## C6Si5Sn (space group P31m), neutral hydrogen interstitial defect (H_{i}), 36-atom cell
PBE results
remark: doubtful: the moment doesn't fit the electron count, so bands are partly filled on this k-mesh
M_tot per cell: 0.561 μB
largest local spin magnetic moment μ_spin: 0.109 μB

## Ag, (0001)-cut slab, about 7 Å thick, with Au for the outermost Ag
PBEsol results
computed E_gap: 0.00 eV

## NaSnN (space group P63mc), (11-20) surface, 10.0 Å film
LDA results
ionization energy: 3.63 eV

## ordered Mg0.5Zn0.5Se (space group R3m), phosphorus substitutional on selenium (PSe) (next to 3 Mg and 1 Zn), 7.14% P
PBEsol results
M_tot per cell: 0.991 μB
largest local spin magnetic moment μ_spin: 0.215 μB

## B3 OZn, (110) surface plane, 6.5 Å film
PBE0@PBE results
ionization energy: 7.94 eV
measured: OZn (P63mc): ionisation energy = 7.47 eV

## ordered Ta0.5Nb0.5C (space group P-6m2), (11-20) surface plane, 9.3 Å film
r2SCAN results
computed E_gap: 0.00 eV

## Al2PAs (space group R3m), (11-20) surface, 7.9 Å film
LDA results
remark: doubtful: it includes the strain energy of another functional's geometry
surface formation energy: 0.96 J m⁻²

## NiPdSeTe (space group P3m1), (11-20) surface plane, 7.9 Å film
LDA results
computed E_gap: 0.00 eV

## RhF3 (space group R-3c), neutral Rh vacancy, 32-atom cell
r2SCAN results
M_tot per cell: 3 μB
largest local spin magnetic moment μ_spin: 0.631 μB

## polar orthorhombic HfO2 (space group Pca21), (100) surface plane, 10.4 Å film
HSE06@PBE results
electron affinity: 2.52 eV
measured: HfO2 (phase not stated): electron affinity = 2.7 eV

## AsNbSi (space group P4/nmm)
r2SCAN results
electronic density of states near the Fermi level (within about 0.4 eV): 0.220 states/eV per atom

## AuCu3Sn4 (space group C2/m), (010) surface plane, 8.4 Å film
RPBE results
electronic density of states near the Fermi level (within about 0.2 eV): 0.433 states/eV per atom

## NiPd (space group P-3m1), (10-10) surface plane, 9.3 Å film
SevenNet-0 (machine-learned potential) results
surface formation energy: 1.14 J m⁻²

## chalcopyrite As2GeZn, (110) surface plane, 4.1 Å film
optB86b-vdW results
ionization energy: 5.48 eV

## MoS4Zr (space group Pmmn), 2D sheet, 1 layer
PBE+D3(BJ) results
cleaving energy: 0.51 J m⁻²

## WSSe (space group P-3m1), sheet, 3 layers
PBE+D3(BJ) results
computed E_gap: 0.89 eV
measured: WSSe (P3m1): optical gap = 1.84 eV (film, 1 layer, photoluminescence band centre)

## Os2Ru2GeSn3 (space group P1)
MACE-MPA-0 (machine-learned potential) results
average volume per atom: 16.7 A^3/atom

## AsFe2Ga (space group P21), (100) surface plane, 4.5 Å film
PBE results
remark: doubtful
electronic density of states near the Fermi level (within about 0.2 eV): 1.288 states/eV per atom

## A15 Mo3Os
PBE results
electronic density of states near the Fermi level (within about 0.4 eV): 0.970 states/eV per atom

## ordered Sn0.5Si0.5O2 (space group I41/amd)
PBEsol results
ΔEf: -2.19 eV/atom

## L10 NiPt (space group P4/mmm), (110) surface plane, 5.7 Å film
vdW-DF-C09 results
electronic density of states near the Fermi level (within about 0.2 eV): 1.762 states/eV per atom
spin polarization near the Fermi level: -38.35 %
largest local spin magnetic moment μ_spin: 0.805 μB

## ordered Rb0.5K0.5AlH4 (space group Cmmm)
PBEsol results
unit-cell edge length a: 7.086 angstrom
b-axis length: 7.119 angstrom
c: 5.592 angstrom
mass per unit volume: 2.197 g/cm3
average nearest-neighbor distance: 1.897 angstrom
mean interatomic distance between aluminum and its 6 nearest neighbouring atoms: 1.759 angstrom

## Si4GeSn3 (space group R3m), Al substituting for Si (site 3 of 4), 6.25% Al
PBEsol results
unit-cell edge length a: 4.157 angstrom
c: 41.14 angstrom
average nearest-neighbor distance at the 4-coordinate dopant site: 2.610 angstrom
relative change in mean atomic volume: 0.487 %

## zinc-blende AsGa (space group F-43m)
HSE06 results
computed E_gap: 1.02 eV
measured: band gap = 1.35 eV (cubic)

## ordered Hf0.5Zr0.5O2 (space group P21/c)
HSE06 results
computed E_gap: 5.39 eV

## ordered SnS1.5Se0.5 (space group Imm2), neutral antisite sulfur on the selenium sublattice (SSe), 24-atom cell, from the pure elements
r2SCAN+D3(BJ) results
remark: doubtful: it includes the strain energy of another functional's geometry
E_form: -0.23 eV

## cubic BN, (110) surface plane, 10.3 Å film
PET-OMat-S (machine-learned potential) results
surface formation energy: 2.80 J m⁻²

## HgCdSTe (space group R3m)
PBE results
ΔEf: -0.35 eV/atom

## CoSe4V2 (space group C2/m), (010) surface plane, 5.0 Å film
PBEsol results
surface formation energy: 0.69 J m⁻²

## S4Se4TaW3 (space group P3m1), neutral antisite sulfur on the tungsten sublattice (SW) (site 3 of 3), 36-atom cell
PBE+D3(BJ) results
average nearest-neighbor outward relaxation at the defect site: 0.067 angstrom
largest host-atom relaxation distance: 0.141 angstrom

## BiInSe3 (space group R3m), sheet, 3 layers
PBE+D3(BJ) results
remark: doubtful
electron affinity: 5.43 eV

## ordered Ge1.5Si1.5N4 (space group P-6), neutral vacant nitrogen site (VN) (next to 3 Si), 28-atom cell, from the pure elements
PBE results
E_form: 5.39 eV